Task: estimate the r2SCAN result for mercury monoxide (space group I4/mmm).
Answer: calculated band gap 0.0 eV
In experiments on HgO (Pnma), the band gap is 1.9 eV (powder).

Q: What does the study of adsorption in HSE06+D4 (starting from r²SCAN+rVV10's structures) give for the (100) surface plane of barium squarate (space group I4/mcm)?
A: The adsorption energy of CO by HSE06+D4 is -0.96 eV.

Task: estimate the r2SCAN result for Ba$_4$TiN$_4$ (space group P$\bar{1}$).
Answer: shear modulus 18 GPa and Young's modulus 48 GPa

Task: estimate the r²SCAN, against HSE06's band edges result for a Sb dopant on a Sn site in SnNbO$_4$ (space group Cm).
Answer: defect's donor level, below the conduction-band bottom 0.42 eV, defect's acceptor level, above the valence-band top 1.47 eV and defect's deepest level, from the nearer band edge 0.42 eV

Task: estimate the r2SCAN result for Hf$_4$Zr$_3$N$_8$ (space group C2/m).
Answer: bulk modulus 243 GPa

Q: What does r2SCAN give for the (210) surface plane of TiRh$_4$Be$_3$ (space group P4/mmm)?
A: The surface energy is 2.6 J/m2.

Task: estimate the r²SCAN+rVV10 result for Cu2SiS3 (space group Imm2).
Answer: net magnetic moment 0.0 μB/atom

Task: estimate the RPBE result for Ca$_2$Pd$_3$Ge (space group R$\bar{3}$m).
Answer: adsorption energy of N by RPBE 0.96 eV

Q: What does r2SCAN give for ScZr$_3$N (space group Pm$\bar{3}$m)?
A: The shear modulus is 64 GPa and the Young's modulus is 165 GPa.

Q: What does r2SCAN give for Y$_4$ZrN$_5$ (space group C2/m)?
A: The density is 6.13 g/cm³, the energy above competing phases is 2 meV/atom, the cohesive energy is 6.58 eV/atom and the states at Fermi level is 0.14 per eV per atom.

Task: estimate the r2SCAN result for Zr$_2$Be$_3$Si (space group Fmmm).
Answer: shear modulus 96 GPa and Young's modulus 233 GPa

Q: What does r2SCAN give for the (331) surface plane of Ir$_7$Al (space group Fm$\bar{3}$m)?
A: The surface energy is 2.7 J/m2.

Task: estimate the HSE06+D3 result for Bi$_2$OSe$_2$ (space group R$\bar{3}$m).
Answer: calculated band gap 0.4 eV

Q: What does r2SCAN give for the (001) surface plane of Ruddlesden-Popper Sr$_3$Cr$_2$O$_7$?
A: The surface energy is 0.7 J/m2.

Q: What does r²SCAN+rVV10 give for T′-La2PdO4 (space group I4/mmm)?
A: The shear modulus is 62 GPa and the Young's modulus is 162 GPa.

Task: estimate the r²SCAN+rVV10 result for Al$_2$AsP (space group P$\bar{4}$m2).
Answer: bulk modulus 85 GPa

Q: What does HSE06, as a correction to r²SCAN+rVV10 give for the (01$\bar{1}$2) surface plane of CaSnF$_6$ (space group R$\bar{3}$) (atoms: as cut)?
A: The ionisation energy by HSE06 is 12.05 eV and the electron affinity by HSE06 is 3.93 eV.

Task: estimate the r2SCAN result for In$_3$AlP$_4$ (space group P$\bar{4}$3m).
Answer: density 4.23 g/cm³, energy above competing phases 9 meV/atom and cohesive energy 3.50 eV/atom

Q: What does r²SCAN+rVV10 give for Ba$_2$TeSe$_3$ (space group Immm)?
A: The density is 5.33 g/cm³, the cohesive energy is 4.10 eV/atom and the states at Fermi level is 0.15 per eV per atom.

Q: What does r2SCAN give for Ir8As23Se (space group Pm)?
A: The bulk modulus is 140 GPa.

Task: estimate the r²SCAN+rVV10 result for a (0 1 0)-oriented surface of monoclinic Cu2MgSiTe3S (space group Cm).
Answer: surface energy 0.6 J/m2

Q: What does r2SCAN give for the (122) surface plane of Mg$_4$In$_5$Ga (space group P$\bar{1}$)?
A: The surface energy is 0.5 J/m2.

Q: What does r²SCAN+rVV10 give for Cu2BeSnTe4 (space group Pc)?
A: The volume is 27 Å³/atom.

Task: estimate the HSE06, as a correction to r²SCAN result for the (110) surface of MgGa2SiN4 (space group Pmn21) (remark: about 0.7 eV more on a face of like energy).
Answer: ionisation energy by HSE06 at the most stable face 5.99 eV and electron affinity by HSE06 1.55 eV